First-principles data

When a two-dimensional crystal of FePTe3 is calculated with LDA, the electronic DOS in a window of about ±0.2 eV centered on the Fermi energy is 0.464 states/eV per atom.
When RuNiGe2 (space group P21, no. 4) (-0.8% (010) biaxial strain) is calculated with PBEsol (remark: doubtful), the electronic DOS in a window of about ±0.2 eV centered on the Fermi energy is 0.187 states/eV per atom.
We ran PW91 on fcc Co (-1% uniaxial strain parallel to [110]) and found that its electronic DOS in a window of about ±0.2 eV centered on the Fermi energy is 1.124 states/eV per atom, its average Fermi velocity is 3.789 10⁵ m/s, its DOS spin polarization near EF is -73.54 % and its largest on-site spin moment is 1.668 Bohr magnetons. In the lab, Co (cubic close-packed (fcc), nanocrystalline, Fm-3m) shows an ordered moment of 1.8 μB (film, 21.6 nm, for Co, 300 K, SQUID magnetometry).
We ran LDA+SOC on L12 LaTl3 (space group Pm-3m) and found that its electronic DOS in a window of about ±0.2 eV centered on the Fermi energy is 0.577 states/eV per atom and its average Fermi velocity is 4.977 10⁵ m/s.
When ordered RuGe0.5Si0.5 (space group Pmn21, no. 31) is calculated with WC, the electronic DOS in a window of about ±0.2 eV centered on the Fermi energy is 0.754 states/eV per atom.
We ran LDA on BiCoS3 (space group P4mm, no. 99) (uniaxially strained by +2% along [001], zero transverse strain) and found that its electronic DOS in a window of about ±0.2 eV centered on the Fermi energy is 0.744 states/eV per atom, its E_strain is 1.808 meV/atom and its uniaxial normal stress (compression negative) is 1.907 GPa.
When ZrCo3B2 (space group P6/mmm, no. 191) (-1% uniaxial strain parallel to [11-20]) is calculated with PBEsol, the electronic DOS in a window of about ±0.2 eV centered on the Fermi energy is 0.544 states/eV per atom, the E_strain is 0.941 meV/atom and the uniaxial normal stress (compression negative) is -3.305 GPa.
When Hg2SbI (space group P3m1) (on the lattice of Hg2AsI) is calculated with r2SCAN, the electronic DOS in a window of about ±0.2 eV centered on the Fermi energy is 0.355 states/eV per atom and the average Fermi velocity is 7.636 10⁵ m/s.
We ran PBEsol on MnFePd3Ni3 (space group Amm2, no. 38) (+1.5% uniaxial strain parallel to [010]) and found that its electronic DOS in a window of about ±0.2 eV centered on the Fermi energy is 0.713 states/eV per atom, its DOS spin polarization near EF is -50.75 % and its largest on-site spin moment is 3.786 Bohr magnetons.
When rock-salt AlAs is calculated with PBEsol, the electronic DOS in a window of about ±0.2 eV centered on the Fermi energy is 0.393 states/eV per atom and the average Fermi velocity is 7.567 10⁵ m/s.
When MnP-type NiSi (space group Pnma) (+1.12% shear strain between [100] and [010]) is calculated with PBE, the electronic DOS in a window of about ±0.2 eV centered on the Fermi energy is 0.287 states/eV per atom, the E_strain is 0.603 meV/atom and the shear stress τ is 1.408 GPa.
We ran AM05+SOC on Laves phase RbBi2 (remark: doubtful: the k-mesh, or the interpolation on it, may be too coarse) and found that its electronic DOS in a window of about ±0.2 eV centered on the Fermi energy is 0.510 states/eV per atom.
We ran LDA on InBNP (space group P-6m2) (on the lattice of GaBNP) and found that its electronic DOS in a window of about ±0.2 eV centered on the Fermi energy is 0.351 states/eV per atom.
We ran PBEsol on Li2PtGa (space group F-43m) (+3% biaxial strain in the (110) plane, other dimensions held) and found that its electronic DOS in a window of about ±0.2 eV centered on the Fermi energy is 0.353 states/eV per atom, its average Fermi velocity is 8.351 10⁵ m/s, its E_strain is 14.73 meV/atom and its average in-plane stress (tensile positive) is 5.443 GPa.
We ran PBEsol on IrTe2 (space group C2/m, no. 12) (-1% (001) biaxial strain) and found that its electronic DOS in a window of about ±0.2 eV centered on the Fermi energy is 0.201 states/eV per atom, its E_strain is 2.972 meV/atom and its average in-plane stress (tensile positive) is -2.002 GPa.
When WBiBr (space group P-6m2, no. 187) is calculated with optB88-vdW, the electronic DOS in a window of about ±0.2 eV centered on the Fermi energy is 0.854 states/eV per atom.